First-principles data

DFT-PBEsol gives GeSiTi₂ in Pmmm (at a pressure of 10 GPa) a computed band gap of 0.00 eV.

DFT-PBEsol predicts that cubic perovskite AlO₃Y in Pm3̄m (at a pressure of 10 GPa) has a volume of 9.5 Å³ per atom. Measurements on AlO3Y (P63/mmc) at ambient pressure find a volume of 12.34 Å³/atom (diffraction).